Computed values

| Formula | Symmetry | System | measured | Method | Remark | Volume [A^3/atom] |
|---|---|---|---|---|---|---|
| Fe<sub>5</sub>Ir | Cmmm | P = 7.5 GPa | - | MACE-MPA-0 (machine-learned potential) | - | 12 |
| In<sub>5</sub>C<sub>3</sub>N | P6<sub>3</sub>mc | -0.75% equibiaxial strain in (10-10) | - | GGA-PBEsol | - | 16 |
| spinel nickel germanate | - | P = 2.5 GPa | - | HSE06 | - | 10 |
| bct Sn | I4/mmm | - | volume = 29.51 Å³/atom (diffraction) | r²SCAN | - | 27 |
| CuAl<sub>2</sub>O<sub>4</sub> (copper aluminate) | P-42m | - | CuAl2O4 (Fd-3m): volume = 9.33 Å³/atom (diffraction) | MS-PBEl | - | 12 |
| Mg<sub>4</sub>Sn<sub>3</sub>GeSb<sub>8</sub> | P1 | - | - | PET-MAD-S 1.6 (machine-learned potential) | - | 34 |
| Cd2EuSb2 | P-3m1 | - | - | MACE-MPA-0 (machine-learned potential) | - | 30 |
| FrAgCu2S2 | C2/m | C2/m order with 67% unlike pairs | - | GGA-PBEsol | - | 28 |
| Y<sub>2</sub>Mn<sub>3</sub>RuSi<sub>4</sub> | P-4m2 | - | - | GGA-PBEsol | - | 15 |
| MnRuRhGe | F-43m | -3% equibiaxial strain in (001) | - | LDA | - | 13 |
| Ca<sub>5</sub>Mn<sub>5</sub>O<sub>13</sub> | P4/m | - | - | GGA-PBEsol | not the ground state | 11 |
| RbVBr<sub>3</sub> | P6<sub>3</sub>/mmc | +1.5% [1-100] uniaxial strain | unstrained RbVBr3 (P63/mmc): volume = 29.85 Å³/atom (diffraction) | r²SCAN | - | 31 |
| VCo<sub>3</sub>Se<sub>6</sub> | R-3 | - | - | GGA-PBEsol | - | 17 |
| V<sub>2</sub>GaC | R-3m | - | - | PET-MAD-S 1.6 (machine-learned potential) | - | 12 |
| Ba2IrAu | R3m | - | - | SevenNet-l3i5 (machine-learned potential) | - | 38 |
| Pt<sub>3</sub>SeS<sub>3</sub>Te<sub>2</sub> | P3m1 | P3m1 ordering, 67% unlike pairs | - | r2SCAN+D3(BJ) | - | 20 |